- B2 SmCd: PBEsol atomic volume 28 Å³ per atom [experiment: volume = 26.81 Å³/atom (diffraction)]
- AcH2 (Fm-3m), (111) surface, 16.9 Å film: LDA+SOC surface energy σ 0.7 J m-2
- corundum-type In2O3 (R-3c), (0001) facet, film 9.8 angstroms in thickness: PBE+D3(BJ) E_vac − E_VBM 6.3 eV [experiment: In2O3 (Ia-3): ionisation energy = 8.15 eV]
- Cd6SSe2Te3 (Cm): PBE+D3(BJ) atomic volume 31 Å³ per atom
- rock-salt CaO (Fm-3m), (001) surface, 14.5 Å film: HSE06@PBE electron affinity χ 1.0 eV [experiment: CaO (Fm-3m): electron affinity = 1 eV]
- Hg4ZnSe5 (R3m), (11-20) surface, 6.4 Å film: PBEsol surface energy σ 0.2 J m-2
- EuNi2As2 (I4/mmm): PBE maximum atom-resolved spin moment 6.474 Bohr magnetons
- ordered Hf0.5Zr0.5C (R-3m), neutral O interstitial, 28-atom supercell: PBEsol near-Fermi-level density of states (DOS, window half-width ≈ 0.4 eV) 0.165 states/eV per atom
- ordered Hf0.25Zr0.5Ti0.25N (Pmm2), neutral N vacancy (site 1 of 4), 32-atom supercell: r2SCAN mean radial shift ⟨Δr⟩ of the defect's first neighbours (negative if inward) 0.056 angstrom, maximum host-atom displacement 0.078 angstrom
- ordered RuBr1.5I1.5 (Amm2), substitutional Se impurity at the I site (site 2 of 2), 1 of 12 replaced: rev-vdW-DF2 (remark: doubtful: it includes the strain energy of another functional's geometry) energy of substitution 0.4 eV
- RuNiSi2 (ruthenium nickel silicide) (P2_1): r2SCAN (remark: doubtful: it includes the strain energy of another functional's geometry) enthalpy of formation -0.6 eV atom⁻¹
- SnGe5 (tin germanide) (C2/m), (100) facet, H-capped slab of thickness 12.5 Å: PBE calculated energy band gap 0.2 eV
- SrCuP (strontium copper phosphide) (P6_3/mmc), substitutional S impurity at the P site, 1 of 8 replaced: PET-OMat-S (machine-learned potential) energy of substitution -0.5 eV
- CoAgAs4 (cobalt silver arsenide) (P2_1/c): PBE near-Fermi-level density of states (DOS, window half-width ≈ 0.4 eV) 0.465 states/eV per atom
- α-LiSiNO, (100) facet, film 10.5 angstroms in thickness: PBE calculated direct gap Eg,dir 3.642 eV
- BaTe2 (barium telluride) (I4/mcm), neutral Te vacancy, 24-atom supercell: PBEsol maximum host-atom displacement 1.343 angstrom